Calculated properties

With PBEsol, we obtain for α-LiH2N in I-4, #82 a lattice parameter a of 4.904 Å and a c-axis lattice parameter of 10.24 Å. Measurements on it find a = 5.034, c = 10.256 Å (tetragonal).
With PBE, we obtain for orthorhombic SnPd a lattice parameter a of 6.219 Å, a lattice constant b of 3.993 Å, a c-axis lattice parameter of 6.432 Å, a density of 9.362 g cm⁻³, a mean nearest-neighbor separation of 2.698 Å and a minimum nearest-neighbour distance of 2.698 Å. As measured, it has a = 6.13, b = 3.87, c = 6.32 Å (diffraction, on the paper's own axes).
With PBE, we obtain for an In_Cd center in D019 Cd3Mg (1-in-18 replacement) a lattice parameter a of 6.281 Å, a c-axis lattice parameter of 5.183 Å, an average distance from the impurity site to the 12 nearest atoms of 3.174 Å and a relative change in volume per atom of 1.069 %.
Calculations on rock salt tin monotelluride with PBE yield a lattice parameter a of 6.406 Å, a density of 6.224 g cm⁻³, a mean nearest-neighbor separation of 3.203 Å and an avg. distance from Sn to its 6 NNs of 3.203 Å. When it is measured, a = 6.327 Å (NaCl type, tin-saturated) and the density is 6.445 g/cm³ (single crystal, 300 K).
Calculations on a Si_N center in CuAu-ordered GaAlN2 in P-4m2, #115 (1-in-16 replacement) with PBE yield a lattice parameter a of 3.217 Å, a c-axis lattice parameter of 4.555 Å, an average distance from the impurity site to the 4 nearest atoms of 2.276 Å and a relative change in volume per atom of 5.266 %.
Calculations on an O_N center (next to 2 Ti and 4 Zr) in TiZrN in Cmmm, #65 (25% O doping) with PBE yield a lattice parameter a of 7.037 Å, a lattice constant b of 7.687 Å, a c-axis lattice parameter of 3.163 Å, an average distance from the impurity site to the 6 nearest atoms of 2.230 Å and a relative change in volume per atom of -0.128 %.
Calculations on Zr substituting for Hf in SrHfO3 in Pnma (1 in 8) with r2SCAN yield a lattice parameter a of 5.803 Å, a lattice constant b of 8.170 Å, a c-axis lattice parameter of 5.772 Å, an average distance from the impurity site to the 6 nearest atoms of 2.096 Å and a relative change in volume per atom of 0.218 %.
With PBEsol, we obtain for lead zirconate titanate 50/50 (Pb2ZrTiO6) in Pmm2, #25 a lattice parameter a of 4.004 Å, a lattice constant b of 7.935 Å, a c-axis lattice parameter of 4.263 Å, a density of 7.964 g cm⁻³, a mean nearest-neighbor separation of 2.032 Å and an avg. distance from Ti to its 5 NNs of 1.942 Å.
With PBE, we obtain for dicalcium germanide (Ca2Ge) in I4/mmm, #139 (+1.5% biaxial strain in the (001) plane) a lattice parameter a of 5.174 Å and a c-axis lattice parameter of 7.184 Å.
Calculations on Pt2GeSi in Pmn21, #31 with PBEsol yield a lattice parameter a of 3.627 Å, a lattice constant b of 5.707 Å, a c-axis lattice parameter of 6.015 Å, a density of 13.10 g cm⁻³, a mean nearest-neighbor separation of 2.461 Å and a minimum nearest-neighbour distance of 2.424 Å.
Calculations on Zn substituting for Pt (next to 3 Ge, 3 Ni, 3 Pt and 1 Si) in Pt3Ni5Ge2Si2 in P3m1 (11.1% Zn) with PBEsol yield a lattice parameter a of 3.911 Å, a c-axis lattice parameter of 11.86 Å, an average distance from the impurity site to the 10 nearest atoms of 2.706 Å and a relative change in volume per atom of 1.617 %.
Calculations on Pt8Ti in I4/mmm, #139 with PBE yield a lattice parameter a of 8.409 Å and a c-axis lattice parameter of 3.942 Å. Experimentally, it has a = 8.312, c = 3.897 Å (diffraction).
With LDA, we obtain for a Se_As center (site 6 of 7) in Al3Ga4As7 in P1, #1 (1-in-14 replacement) a lattice parameter a of 4.016 Å, a lattice constant b of 6.910 Å, a c-axis lattice parameter of 11.94 Å, an average distance from the impurity site to the 4 nearest atoms of 2.535 Å and a relative change in volume per atom of 0.892 %.
Calculations on an As_P center (next to 1 Al and 3 Ga) in AlGaNP in P3m1, #156 (biaxially strained by -1% in the ordered crystal's own (0001) plane, 1 out of 8) with LDA yield a lattice parameter a of 3.420 Å, a c-axis lattice parameter of 11.45 Å, an average distance from the impurity site to the 4 nearest atoms of 2.314 Å and a relative change in volume per atom of 0.411 %.
With PBE, we obtain for ZnCdTe2 in R3m, #160 a lattice parameter a of 4.522 Å and a c-axis lattice parameter of 22.29 Å.
Calculations on In2SeS in R3m, #160 with PBE+D3(BJ) yield a lattice parameter a of 3.949 Å, a c-axis lattice parameter of 24.43 Å, a density of 5.143 g cm⁻³, a mean nearest-neighbor separation of 2.592 Å and a mean interlayer spacing ⟨d⟩ of 8.144 Å.